Formula & Space group & Case & Functional & Remark & Result & lab value \\
\hline
GeS2 & P42/nmc & Cl on S's site & HSE06 & - & transition level above valence band (+1/0) 1.44 eV; transition level below conduction band (+1/0) 0.83 eV; transition level above valence band (0/-1) 1.62 eV; transition level below conduction band (0/-1) 0.64 eV & - \\
zinc-blende boron nitride & F$\bar{4}$3m & interstitial Fe (Fe$_\text{i}$) diffusion, 2+ charge state & HSE06 & At the highest saddle the closed shell isn't the lowest electronic state & migration barrier (in all three dimensions) 3.70 eV & - \\
beta-Ga2O3 & C2/m & S on O's site next to interstitial Ga & r2SCAN & at or just beyond a band edge in HSE06 & transition level above valence band (+1/-1) 3.62 eV & - \\
MgHgS$_2$ & P3m1 & Hg$_\text{i}$, at the chemical potential limit most favorable to the defect & r²SCAN with HSE06 band edges & further charges may be stable & formation energy with Fermi level at valence band top (charge +2) -0.68 eV; formation energy with Fermi level at valence band top (charge 0) 2.15 eV & - \\
RbZnBe$_3$F$_9$ & P$\bar{6}$c2 & self-trapped hole polaron & r2SCAN & - & trapping energy 1.62 eV; level above valence band 3.43 eV; distortion energy 1.81 eV; hopping barrier 0.59 eV & - \\
La$_3$Ag$_2$In$_4$(001) surface & C2/m & In termination above La & r2SCAN & - & surface energy 0.8 J/m² & - \\
CsCl-type ZrOs & - & - & r2SCAN & - & volume 18 Å³ per atom & volume 17.37 Å³/atom (diffraction) \\
(100)-oriented CuB2S4O16 surface & P-1 & O-terminated, with O beneath, from the bulk band edges & r2SCAN & - & electron affinity 7.2 eV & - \\
antifluorite potassium hexachloroplatinate(IV) & - & Sr$_\text{K}$, Δμ from equilibrium with the host's decomposition products & r²SCAN+rVV10 with HSE06 band edges & further charges may be stable & formation energy with Fermi level at valence band top (charge +1) -1.42 eV; formation energy with Fermi level at valence band top (charge 0) 0.73 eV & - \\
bixbyite In2O3 & Ia-3 & Mg on In's site & HSE06 & shallow levels aren't counted & lowest stable charge -1 e & - \\
2H-molybdenum disulphide & P6$_3$/mmc & O$_\text{S}$-C$_\text{S}$ pair & HSE06 & C_S–O_S(-1) has its parts in two layers; at or just beyond a band edge in HSE06 & transition level above valence band (-1/-2) 1.44 eV; transition level below conduction band (-1/-2) 0.00 eV & - \\
InAl4Sb5 & Imm2 & (010) surface, ending in AlSb over AlSb and InSb & r²SCAN+rVV10 & - & calculated gap at face 0.88 eV & - \\